r2SCAN+SOC predicts that orthorhombic Zr₂CN (Pmma, No. 51) has a volume per atom of 12.5 Å³/atom. optB86b-vdW gives tetragonal Ag₄RhNi (I422, No. 97) a volume per atom of 16.3 Å³/atom. DFT (r2SCAN) gives orthorhombic In₂Al₂GaSb₄As (Imm2, No. 44) a volume per atom of 30.2 Å³/atom. r2SCAN+SOC predicts that hexagonal Ca₂AuCuP₂ (P6̄m2, No. 187) has a volume per atom of 19.6 Å³/atom. r2SCAN+D3(BJ) predicts that Sb2S3 (P21/c) (+1.6% biaxial strain in the (010) plane) has a volume per atom of 26.7 Å³/atom. When unstrained Sb2S3 (Pnma) is measured, the volume is 24.36 Å³/atom (diffraction). SevenNet-0 (machine-learned potential) gives tetragonal LaY₂TiO (P4/mmm, No. 123) a volume per atom of 24.6 Å³/atom. AM05 gives rhombohedral NaOsF₆ (R3̄, No. 148) a volume per atom of 14.5 Å³/atom. DFT (r2SCAN) gives rhombohedral Al₅N₂P₃ (R3m, No. 160) a volume per atom of 16.1 Å³/atom. hybrid DFT (HSE06) predicts that tetragonal Cs₂CaH₂F₂ (I4/mmm, No. 139) (external pressure of 4 GPa) has a volume per atom of 20.2 Å³/atom. DFT (r2SCAN) predicts that monoclinic W₃Ni₂ (C2/m, No. 12) has a volume per atom of 13.7 Å³/atom. SevenNet-l3i5+D3(BJ) (machine-learned potential) gives trigonal KPbTlBr₆ (P312, No. 149) a volume per atom of 36.5 Å³/atom. rVV10 gives CaF2-type PtGa₂ (under uniaxial strain of +2% in the [001] direction) a volume per atom of 18.8 Å³/atom. Experiment gives unstrained PtGa2 (Fm-3m) a volume of 17.21 Å³/atom (diffraction). rVV10 gives monoclinic PtS₂Cl₂ (C2/m, No. 12) a volume per atom of 21.3 Å³/atom. SOGGA11 gives orthorhombic Pb₂SrS₃ (Immm, No. 71) a volume per atom of 26.8 Å³/atom. DFT (r2SCAN) predicts that orthorhombic V₃Pd₆Zn₂Cd (Cmmm, No. 65) has a volume per atom of 14.4 Å³/atom. r2SCAN+SOC gives orthorhombic Ba₂Zn₄Bi₃P (C222, No. 21) (under biaxial strain of -1.5% in the (001) plane) a volume per atom of 26.0 Å³/atom.